Simulation summary

- TiSiC2 in P63mc, +1.5% biaxial strain in the (0001) plane: PBEsol lattice constant a 3.216 Å, lattice constant c 10.55 Å, density 3.513 g/cm³, mean distance to the nearest neighbour 1.937 Å, shortest distance from C to its first shell of neighbours 1.903 Å, longest distance from C to its first shell of neighbours 2.058 Å
- fcc columbium: revPBE volume 18.9 Å³/atom; vs measured: Nb (Im-3m): volume 18.07 Å³/atom (diffraction)
- cubic sodium thallide in Fd3̄m, +1% biaxial strain in the (110) plane: PBE volume 28.8 Å³/atom; vs measured: unstrained NaTl (Fd-3m): volume 26.19 Å³/atom (diffraction)
- ScHO2 in Cmc21: r2SCAN+D3(BJ) formation energy -2.86 eV/atom; vs measured: ScHO2 (orthorhombic): formation enthalpy -1093.3 kJ/mol, or -2.8328 eV/atom (298 K)
- YAl2InN4 in Cmmm: PET-MAD-S 1.6 (machine-learned potential) (remark: without LO-TO splitting) highest zone-center phonon frequency 749 cm-1
- monoclinic Al₄SnO₈ in C2/m: HSE06+D3(BJ)-ATM calculated smallest direct gap 5.473 eV
- AuCuSn8 in C222, +1.6% uniaxial strain along [010], other dimensions held: vdW-DF-cx energy relative to the unstrained cell 1.516 meV/atom, uniaxial stress, positive in tension 1.191 GPa
- orthorhombic Al₃PAs₂ in Imm2, on the lattice of Ga3PAs2: PBE (remark: doubtful) mean electron effective mass 0.33 m_e
- orthorhombic BaPbZr₂O₆ in Cmcm: PBE mean electron effective mass 0.66 m_e
- TaNbMo2Se8, sheet, +0.75% uniaxial strain in its plane, at right angles to a shortest lattice vector: GFN1-xTB (tight binding) energy relative to the unstrained cell 0.394 meV/atom, uniaxial stress, positive in tension 0.508 N/m
- cubic perovskite rubidium trifluorozincate in Pm3̄m: r2SCAN+D3(BJ) static dielectric constant 7.3
- MgCo6Si4Ge2 in P3m1: PBEsol calculated band gap 0.00 eV
- cubic ordered Al₀.₇₅Ga₀.₂₅N in Pm3̄m, at 16 GPa: revPBE lowest optical phonon at the zone centre (negative if imaginary) 236.3 cm⁻¹
- rhombohedral ordered Mg₀.₅Zn₀.₅Se in R3m: PBEsol formation energy -0.92 eV/atom
- orthorhombic NbSi₂C₂Sn in Imm2, at 3 GPa: r2SCAN density of states within about 0.2 eV of the Fermi level 0.420 states/eV per atom
- trigonal Cu₂GaAlO₄ in P3̄m1, +3% biaxial strain in the (0001) plane, other dimensions held: PBE0 calculated smallest direct gap 4.527 eV